First-principles data

* GeSc2Te4 (#119): optB88-vdW lowest optical-branch frequency at the BZ center (negative for an imaginary mode) -55.62 cm⁻¹
* CsCl-type iron monoaluminide, +4.5% shear, axes [001] and [110]: HSE06 computed band-gap energy 0.00 eV [lab value: unstrained FeAl (Pm-3m): band gap = 0 eV (metallic, no gap)]
* Pd5Ag2As (#139), -2.25% biaxial strain in (110), no Poisson relaxation: PBEsol DOS near E_F (about ±0.2 eV) 0.467 states/eV per atom, strain energy E_s 18.39 meV atom⁻¹, average in-plane normal stress (+ tensile, − compressive) -9.187 GPa
* C4H5NO3 (#19), under an applied pressure of 4 GPa: HSE06+D3 maximum first-shell bond length around hydrogen 1.089 Å, (V − V_0)/V_0 -16.06 %
* AgAlHBr3 (#1): PET-MAD-S 1.6 (machine-learned potential) average volume per atom 29.7 A^3/atom
* PbB2SnO6 (#148): HSE06 computed minimum direct band gap 5.601 eV, reciprocal of the direction-averaged inverse hole effective mass 1.791 m₀
* In4NPAs2 (P3m1), at 2 GPa: r2SCAN lattice parameter a 4.048 Å, lattice constant c 13.37 Å, theoretical density 5.726 g/cm^3, avg. NN distance r_NN 2.419 Å, shortest center-to-vertex distance in the P coordination polyhedron 2.504 Å, maximum first-shell bond length around phosphorus 2.529 Å
* Mg4LaGe3 (#123): PBEsol bulk modulus B 59 GPa
* Sc4CoAg3 (#123), +1.2% [001] uniaxial strain: PET-OMat-S (machine-learned potential) strain energy E_s 0.441 meV atom⁻¹, longitudinal stress in uniaxial tension (+) or compression (−) 0.593 GPa
* lithium orthovanadate (#12), constrained to the Li3NbO4 lattice: DD-RSH-CAM computed band-gap energy 3.44 eV [lab value: unstrained Li3VO4 (Pmn21): optical gap = 3.87 eV (single crystal, UV-visible transmission edge)]
* CoAu2In2 (#156): r2SCAN average volume per atom 19.2 A^3/atom
* hexagonal WO3 (P6/mmm), -1% biaxial strain in the (11-20) plane: HSE06 computed minimum direct band gap 2.502 eV, strain energy E_s 5.530 meV atom⁻¹, average in-plane normal stress (+ tensile, − compressive) -5.704 GPa [lab value: unstrained WO3 (P21/c): smallest direct gap = 3.5 eV (direct optical gap, photoelectrochemical)]
* ZnAuAg3 (#8), Cm ordering, 100% unlike pairs: PET-MAD-S 1.6 (machine-learned potential) average volume per atom 16.8 A^3/atom
* Nb4Ga2BC (P312): PET-OMAD-S (machine-learned potential) average volume per atom 14.5 A^3/atom
* Co3Fe2Pt (#156): optB88-vdW (remark: doubtful: it includes the strain energy of another functional's geometry) E_f 0.06 eV/atom
* CaCu2O3 (#59), -3% [100] uniaxial strain: HSE06 DOS near E_F (about ±0.4 eV) 0.200 states/eV per atom, strain energy E_s 6.027 meV atom⁻¹, longitudinal stress in uniaxial tension (+) or compression (−) -5.014 GPa
* cesium orthovanadate (#44): HLE17 computed minimum direct band gap 4.091 eV
* BiAlO3 (#167): rMGGAC computed minimum direct band gap 3.138 eV
* SiGeS4 (#82): MS1 conduction-band effective mass 1.04 m₀
* Ca2CdPt4Ge3 (#115): PBEsol lowest optical-branch frequency at the BZ center (negative for an imaginary mode) 38.28 cm⁻¹
* AgPtB (#164), -1% [11-20] uniaxial strain: PBEsol (remark: doubtful: the cells may differ in a second way, such as a distortion that only some of them made, so their differences needn't come from the stated change) DOS near E_F (about ±0.4 eV) 0.378 states/eV per atom
* rutile tantalum dioxide, biaxial ε_∥ = -3.6%, (110) plane: PBEsol DOS near E_F (about ±0.2 eV) 0.344 states/eV per atom, strain energy E_s 68.91 meV atom⁻¹, average in-plane normal stress (+ tensile, − compressive) -28.46 GPa
* SiSn (#186): PBEsol bulk modulus B 62 GPa
* Hf8NiCo3 (#123): PBEsol E_f -0.27 eV/atom